We ran LDA on HfWGa (Imma) and found that its near-Fermi-level density of states (DOS, window half-width ≈ 0.2 eV) is 0.660 states/eV per atom.
When MoCo (P4/mmm) ((001) in-plane biaxial strain of -2%) is calculated with PBEsol, the near-Fermi-level density of states (DOS, window half-width ≈ 0.2 eV) is 0.615 states/eV per atom, the average band velocity magnitude at E$_F$ is 5.677 10⁵ m/s, the energy relative to the unstrained structure is 16.20 meV per atom and the average in-plane stress (tensile positive) is -10.51 GPa.
We ran PBEsol on TaAu (P4/nmm) (uniaxial strain ∥ [100]: -2.4%) (remark: without LO-TO splitting) and found that its maximum zone-center phonon frequency (no LO-TO splitting) is 185 cm⁻¹.
We ran HISS on MoPt$_2$ (Immm) ((100) in-plane biaxial strain of -0.8%) and found that its computed bandgap energy is 0.0 eV.
When enargite-type copper thiophosphate ((010) in-plane biaxial strain of -1%) is calculated with r2SCAN, the average volume per atom is 17 Å³ per atom. In the lab, unstrained Cu3PS4 (Pmn21) shows a volume of 17.52 Å³/atom (diffraction).
When BiSeI (P63mc) is calculated with rVV10, the average volume per atom is 35 Å³ per atom. Measurements on BiSeI (Pnma) find a volume of 32.34 Å³/atom (293 K, diffraction).
When NbAsS (Immm) (uniaxial strain ∥ [001]: +3%) is calculated with SevenNet-0 (machine-learned potential) (remark: without LO-TO splitting), the maximum zone-center phonon frequency (no LO-TO splitting) is 297 cm⁻¹.
We ran r²SCAN+D4 on RbO$_2$Cl (Cmcm) ((001) in-plane biaxial strain of -0.5%) and found that its ε$_s$ is 5.
We ran PBEsol on tetragonal lanthanum vanadate and found that its minimum optical phonon frequency ω$_{min}$ at the Γ point (imaginary modes negative) is 82.40 cm⁻¹, its ⟨ε$_∞$⟩ is 4.250, its direction-averaged n(0) is 2.062 and its optical birefringence (extraordinary minus ordinary) is 0.231.
When Sn$_3$Se$_4$Te$_2$ (P3m1) (at 1 gigapascals) is calculated with rVV10 (remark: doubtful: it relaxed to a cell whose proportions differ from the given one's by over 8%), the average volume per atom is 28 Å³ per atom.
When orthorhombic CsPbBr3 (Pnma) (-1.6% uniaxial strain along [010]) is calculated with PBEsol, the minimum optical phonon frequency ω$_{min}$ at the Γ point (imaginary modes negative) is 18.64 cm⁻¹, the ⟨ε$_∞$⟩ is 4.096 and the direction-averaged n(0) is 2.024.
We ran r2SCAN on InTe (Fm-3m) (-2.4% biaxial strain in the (111) plane) and found that its near-Fermi-level density of states (DOS, window half-width ≈ 0.2 eV) is 0.457 states/eV per atom, its average band velocity magnitude at E$_F$ is 9.758 10⁵ m/s, its energy relative to the unstrained structure is 7.428 meV per atom and its average in-plane stress (tensile positive) is -1.725 GPa.
When VRhSn (F$\bar{4}$3m) (with the lattice vectors of TaRhSn) is calculated with PBEsol+DMFT, the maximum PM-phase persistent d-shell moment is 0.212 μB and the maximum short-time (τ = 0) d-shell moment is 2.058 μB.
We ran r2SCAN on B20 nickel monosilicide (uniaxial strain ∥ [001]: +2.4%) (remark: without LO-TO splitting) and found that its maximum zone-center phonon frequency (no LO-TO splitting) is 392 cm⁻¹. As measured, NiSi (Pnma) has a highest zone-centre phonon of 398 cm⁻¹ (film, Raman scattering at room temperature).
We ran PBEsol on Ti$_2$Nb$_3$Fe (R$\bar{3}$m) and found that its near-Fermi-level density of states (DOS, window half-width ≈ 0.4 eV) is 0.921 states/eV per atom, its VRH shear modulus G is 55.72 GPa, its Hill Young's modulus E$_H$ is 150.5 GPa, its c$_{11}$ is 233.6 GPa, its c$_{12}$ is 117.4 GPa and its c$_{13}$ is 143.1 GPa.
When GaAlS2Se (Cm) (+2.4% uniaxial strain along [010]) is calculated with GW (G0W0@HSE06), the computed bandgap energy is 3.6 eV.
When NdTeSe$_2$O (P4/nmm) is calculated with r2SCAN, the average volume per atom is 23 Å³ per atom.
When InMgF$_3$ (Pm$\bar{3}$m) is calculated with LDA, the ΔE$_f$ is -2.9 eV per atom.
When Ba3SrNb2O9 (P-3m1) (+2.4% biaxial strain in the (0001) plane, other dimensions held) is calculated with r2SCAN, the minimum optical phonon frequency ω$_{min}$ at the Γ point (imaginary modes negative) is -103.2 cm⁻¹, the ⟨ε$_∞$⟩ is 4.147, the direction-averaged n(0) is 2.037 and the optical birefringence (extraordinary minus ordinary) is -0.100.
We ran r2SCAN on ZrZn$_5$ (P2/m) and found that its near-Fermi-level density of states (DOS, window half-width ≈ 0.4 eV) is 0.363 states/eV per atom.
When CsScMnCl6 (P312) is calculated with MACE-MPA-0 (machine-learned potential), the ΔE$_f$ is -1.9 eV per atom.
When MoIr$_3$ (P6$_3$/mmc) ((11$\bar{2}$0) in-plane biaxial strain of -1.2%) is calculated with LDA, the computed bandgap energy is 0.0 eV.
When Fe$_5$Si (C2/m) is calculated with LDA, the near-Fermi-level density of states (DOS, window half-width ≈ 0.4 eV) is 1.033 states/eV per atom, the spin polarization near the Fermi level is 17.30 % and the highest spin moment of any atom is 2.241 μB.
We ran r2SCAN on LaAgGa2Al (Imm2) and found that its bulk resistivity at room temperature is 23 μΩ cm.
When CaIrGaSi (R3m) (with the lattice vectors of CaIrGaAl) is calculated with r2SCAN, the phonon-limited basal-plane resistivity at room temperature is 21.55 μΩ cm, the e-ph resistivity at room temperature (I ∥ c) is 51.44 μΩ cm, the EPC constant λ is 0.623 and the electron mean free path λ (300 K) is 5.572 nm.
When PbFeO3 (Pm-3m) is calculated with PBEsol, the net magnetization is 0.7 μ_B/atom.
When ordered Rb$_{0.5}$Li$_{0.5}$Br (Immm) (uniaxial strain ∥ [100]: -1.5%) is calculated with HSE06, the computed minimum direct energy gap is 5.473 eV.
When Cs$_2$HgCl (Cmcm) is calculated with HSE06 (remark: doubtful), the near-Fermi-level density of states (DOS, window half-width ≈ 0.2 eV) is 0.440 states/eV per atom.
We ran HISS on In$_4$AlN$_2$Sb$_3$ (R3m) and found that its near-Fermi-level density of states (DOS, window half-width ≈ 0.2 eV) is 0.126 states/eV per atom.
When ordered Sc$_{0.5}$Ga$_{0.5}$N (P1) is calculated with r2SCAN, the computed bandgap energy is 3.1 eV.
When Nb$_6$Cr (C2/m) (uniaxial strain ∥ [100]: -1%) is calculated with SevenNet-l3i5 (machine-learned potential), the energy relative to the unstrained structure is 0.357 meV per atom and the uniaxial stress σ (positive in tension) is -0.622 GPa.
We ran r2SCAN on calcium oxide (CaO) (Pm$\bar{3}$m) and found that its average volume per atom is 12 Å³ per atom. When CaO (Fm-3m) is measured, the volume is 13.97 Å³/atom (293 K, diffraction).